Simulation summary

Crystal, Space group, Case, experiment, Functional, Remark, Work function [eV]
B2 MgAu (110), "Pm-3m, no. 221", t_film = 16.1 Å, -, GGA-PBEsol, -, 4.15
Si3H, -, "neutral missing Si atom (site 2 of 3) in a sheet, 32-atom host supercell", -, vdW-DF2, doubtful, 4.96
monoclinic TiW6 (110), "C2/m, no. 12", t_film = 13.0 Å, -, GGA-PBEsol, -, 4.59
monoclinic ordered Zr0.8Ti0.2C (100), "C2/m, no. 12", t_film = 19.0 Å, -, r²SCAN, -, 3.44
fcc iridium (110), "Fm-3m, no. 225", t_film = 8.1 Å, "work function 5.42 eV (single crystal, (110) face, recommended value from a review of measurements)", r²SCAN, -, 4.93
hexagonal close-packed lanthanum (0001), -, t_film = 6.0 Å, "La (α, hexagonal, P63/mmc): work function 3.5 eV", r²SCAN+D3(BJ), -, 3.28
ordered Ba0.5Sr0.5, -, "thin (010)-oriented layer, ~13 Å thick ({110} of the parent cubic lattice), outermost Ba replaced by Ca", -, GGA-PBEsol, -, 2.58
trigonal CoPdNi (11-20), "P3m1, no. 156", t_film = 7.8 Å, -, r²SCAN, -, 4.43